First-principles data

* SnCaBa [Pnma, #62]: r²SCAN+rVV10 formation energy -0.8 eV atom⁻¹
* NbKSe2 [P63mc, #186]: r²SCAN+rVV10, an upper bound stabilisation energy of the polar phase relative to the non-polar reference -2.6 meV/atom
* MgLiSb [P4/nmm, #129]: r²SCAN formation energy -0.6 eV atom⁻¹
* CoLaC [P42/mmc, #131]: r²SCAN+rVV10, from the Fermi surface average plasma frequency ωp 1.60 eV
* BaPd2P4 [I4/mmm]: r²SCAN+rVV10 mean atomic volume 20 A^3/atom
* HgZn(CN)2I [Cm]: r²SCAN+rVV10 magnetization M 0.0 μ_B/atom
* Hg2AgTe2I [Cm, #8]: HSE06 with spin-orbit coupling CB-edge spin splitting Δc from HSE06 38 meV, linear spin-splitting coefficient at the conduction band minimum (HSE06) 2.14 eV Å, HSE06 Rashba fraction of the CBM spin texture 93 %, fraction of the CBM spin texture along a single axis (HSE06) 75 %, HSE06 overall share of conduction-band-edge spins along a single axis 74 %, valley splitting Δv of the valence band edge at the HSE06 level 0.000 meV
* Mg4Ba3Ge4 [I4/mmm, #139]: r²SCAN magnetization M 0.0 μ_B/atom
* FeHf2H2 [I4/mmm, #139]: r²SCAN magnetization M 0.0 μ_B/atom
* alpha-PbMgNa2: r²SCAN mean atomic volume 28 A^3/atom [measured: volume = 28.75 Å³/atom (293 K, diffraction)]
* Cs2NaLuF6 [Fm-3m]: r²SCAN static dielectric constant 7
* PoO2 [Fm-3m]: r²SCAN+D4 calculated minimum direct energy gap 3.44 eV
* Ca2La2Sb3 [I213]: r²SCAN mean atomic volume 32 A^3/atom
* Y5Ca3P4 [P4/mmm, #123]: r²SCAN ω_max(Γ) without LO-TO splitting 323 cm^-1, min. optical phonon freq. 35 cm^-1, ν(Ca) for oscillation in unison with its own images 117 cm^-1
* AlSrGe [P63/mmc, #194]: PBEsol magnetization M 0.0 μ_B/atom
* HfSb2O6 [P3, #143]: r²SCAN+D4 theoretical density 7.05 g/cc